Computed values

Q: What does AM05 give for Pb₂ZrNbO₆ in R3m?
A: The volume is 14 Å³ per atom.

As measured, unstrained GaSe (ε, P-6m2) has a smallest direct gap of 2.13 eV (single crystal, 4.2 K, magneto-optical absorption).
Q: What does LDA give for γ′-GaSe in R3̄m (-3% (0001) biaxial strain)?
A: The calculated smallest direct gap is 1.399 eV.

Experiment gives SiO2 (α tridymite, C2/c) a density of 2270 kg/m³.
Q: What does r2SCAN give for pyrite-type SiO₂?
A: The lattice constant a is 4.443 Å, the density is 4.550 g/cm³, the mean distance to the nearest neighbour is 1.816 Å, the shortest distance from Si to its first shell of neighbours is 1.816 Å and the longest distance from Si to its first shell of neighbours is 1.816 Å.

Task: estimate the r2SCAN result for CaYAgSSe₂ in Cmcm.
Answer: hole mass (harmonic mean over directions) 0.644 m_e

Q: What does revM11 give for MnZn₃Te₄ in P4̄2m (+1.6% (110) biaxial strain, out-of-plane dimension fixed)?
A: The largest spin moment on one atom is 4.552 μB.

Task: estimate the HSE06 result for AuInS₂ in R3̄m.
Answer: volume 24 Å³ per atom

Task: estimate the LDA result for Li₂PtH₄ in I4/mmm.
Answer: formation energy -0.5 eV per atom

In the lab, unstrained TaCo2Al (Fm-3m) shows an ordered moment of 0.75 μB (for Co).
Q: What does PBEsol+SOC give for L21 TaCo₂Al (-2.25% strain along the [110] axis, no transverse cell relaxation)?
A: The density of states within about 0.2 eV of the Fermi level is 0.512 states/eV per atom, the largest spin moment on one atom is 0.938 μB and the largest orbital moment on one atom, in size is 0.052 μB.

Task: estimate the PET-OMat-S (machine-learned potential) result for BaCaSn in P4/nmm.
Answer: elastic constant C44 13.13 GPa, Poisson's ratio (Hill average) 0.244, longitudinal speed of sound in a polycrystal 3.233 km/s, transverse speed of sound in a polycrystal 1.882 km/s and elastic Debye temperature 182.7 K

Task: estimate the PBEsol result for CuRh₃ in I4/mmm.
Answer: formation energy 0.0 eV per atom

Task: estimate the WC result for Nb in Fddd (+1.5% (010) biaxial strain).
Answer: density of states within about 0.2 eV of the Fermi level 1.104 states/eV per atom and mean Fermi velocity 5.513 10⁵ m/s

Q: What does r2SCAN give for Co₂RhNi₃Mg₆ in Immm?
A: The calculated band gap is 0.0 eV.

Q: What does HSEsol+SOC give for Mg₂CdZn₂O₅ in R3m?
A: The mean electron effective mass is 0.32 electron masses.

Q: What does HSE06 give for Na₅CuSb₂ in R3̄m?
A: The calculated smallest direct gap is 1.390 eV.

Q: What does vdW-DF2 give for hcp Sr?
A: The density of states within about 0.2 eV of the Fermi level is 1.510 states/eV per atom, the mean Fermi velocity is 2.136 10⁵ m/s and the energy relative to the fcc structure is 1.86 meV/atom.

Q: What does PET-MAD-S 1.6 (machine-learned potential) give for Rb3YCl6 in R-3?
A: The volume is 36 Å³ per atom.

Task: estimate the SevenNet-0 (machine-learned potential) result for Nb₃Mo₃Ge₂Si in P6̄2m (remark: without LO-TO splitting).
Answer: highest zone-center phonon frequency 370 cm⁻¹

Task: estimate the r2SCAN result for Ge3La2S6 in R3m (remark: doubtful: it includes the strain energy of another functional's geometry).
Answer: formation energy -1.0 eV per atom

Task: estimate the HSEsol result for KHSe in I4mm.
Answer: calculated band gap 3.3 eV

Task: estimate the LDA result for Ge₂SSeTe₂ in P3m1.
Answer: density of states within about 0.2 eV of the Fermi level 0.746 states/eV per atom

Q: What does LDA (VWN) give for Pb₂CdTeO₆ in Fm3̄m (remark: doubtful)?
A: The hole mass (harmonic mean over directions) is 1.748 m_e.

Q: What does PBEsol give for Sr₂ScSbO₆ in C2/m?
A: The volume is 13 Å³ per atom.

Q: What does PBEsol give for Cs₂PuBrCl₅ in Cm?
A: The formation energy is -2.0 eV per atom.

Q: What does SevenNet-0+D3(BJ) (machine-learned potential) give for InGaS₂Se in Cmc2₁ (uniaxially strained by -1.5% along [010])?
A: The energy relative to the unstrained cell is 0.495 meV/atom and the uniaxial stress, positive in tension is -0.449 GPa.